SevenNet-l3i5 (machine-learned potential) predicts that Eu2STe (P4/mmm, no. 123) has a bulk modulus of 37 GPa.
MACE-MPA-0+D3(BJ) (machine-learned potential) gives Sn2GeSe6 (P-31m, no. 162) a bulk modulus of 26 GPa.
MACE-MPA-0 (machine-learned potential) predicts that BiRuO3 (R3c) has a bulk modulus of 123 GPa.
PET-OMAD-S (machine-learned potential) gives Al5P4As (Cm, no. 8) a bulk modulus of 79 GPa.
SevenNet-0 (machine-learned potential) predicts that Ga3InAs2Sb2 (Cmm2, no. 35) has a bulk modulus of 44 GPa.
MACE-MPA-0 (machine-learned potential) gives In2GaTl2Sb5 (Imm2) a bulk modulus of 41 GPa.
PET-OMat-S (machine-learned potential) predicts that GaBP2 (I212121, no. 24) has a bulk modulus of 108 GPa.
DFT-PBEsol gives ZnMgNF (P-6m2, no. 187) a bulk modulus of 119 GPa.
DFT-PBEsol gives hexagonal tantalum disilicide a bulk modulus of 197 GPa. In experiments on it, the bulk modulus is 192.5 GPa (295 K, resonant ultrasound spectroscopy).
SevenNet-l3i5 (machine-learned potential) gives Mg2SnPF3 (P4/mmm) a bulk modulus of 64 GPa.
SevenNet-0 (machine-learned potential) gives Ag3BSe3 (R-3c, no. 167) (remark: doubtful: it relaxed to a cell whose proportions differ from the given one's by over 8%) a bulk modulus of 38 GPa.
PBE+D3(BJ) gives platinum diphosphide (P-3m1, no. 164) a bulk modulus of 159 GPa.
SevenNet-0 (machine-learned potential) gives Cu5Co3 (P2/m, no. 10) a bulk modulus of 164 GPa.
DFT (LDA) predicts that Al2PAs (P3m1, no. 156) has a bulk modulus of 81 GPa.
PET-MAD-S 1.6+D3(BJ) (machine-learned potential) gives AuI (P42/ncm) a bulk modulus of 19 GPa. When AuI (P42/ncm) is measured, the bulk modulus is 18.1 GPa (295 K, synchrotron powder XRD in a diamond-anvil cell to 3.3 GPa).
rev-vdW-DF2 gives AlB2-type yttrium diboride (P6/mmm, no. 191) a bulk modulus of 166 GPa.